Calculated properties

Compound  Space group  System  Theory  Mean atomic volume [Å³/atom]  measured
NiRu7  P-6m2  -1.5% (10-10) biaxial strain  PET-OMAD-S (machine-learned potential)  12.8  -
Sc4IrCu3  I4/mmm  I4/mmm ordering, 50% unlike pairs  PET-MAD-S 1.6 (machine-learned potential)  16.9  -
BaLa5S8  I-4  -  r²SCAN+D4  24.5  -
antiperovskite Ba3SnO  -  6 GPa  r²SCAN+SOC  29.1  Ba3SnO (Pm-3m) at ambient pressure: volume = 32.34 Å³/atom (diffraction)
C4H12F4O2Se2Sn2  P-1  -1.2% uniaxial strain along [100]  r²SCAN+D3(BJ)-ATM  11.8  -
TiBi4  Ibam  -  BEEF-vdW  30.4  -
BaAg2As2  I4/mmm  [001] axis strained uniaxially by -0.8%  PET-MAD-S 1.6 (machine-learned potential)  23.4  unstrained BaAg2As2 (I4/mmm): volume = 23.02 Å³/atom (295 K, diffraction)
Fe5RhPt2  I4/mmm  -  GGA-PBEsol  12.7  -
Be2Cd3Se3Te2  R3m  -  r²SCAN  26.3  -
TiNb6In  Amm2  3 GPa  GGA-PBEsol  17.4  -
Ag2PdO2  Immm  -1% (010) biaxial strain  LDA  12.6  unstrained Ag2PdO2 (Immm): volume = 13.56 Å³/atom (diffraction)
Ta2VPd9  P4/mmm  -  r²SCAN  15.2  -
Fe2Rh5Pd  I4/mmm  -  r²SCAN  13.6  -
Cd7S5SeTe  R3m  -  MACE-MPA-0 (machine-learned potential)  22.3  -
CdHg3Te4  I-42m  -  PBE0  35.2  -
Ti4SiC5  R3m  -  r²SCAN+rVV10  11.8  -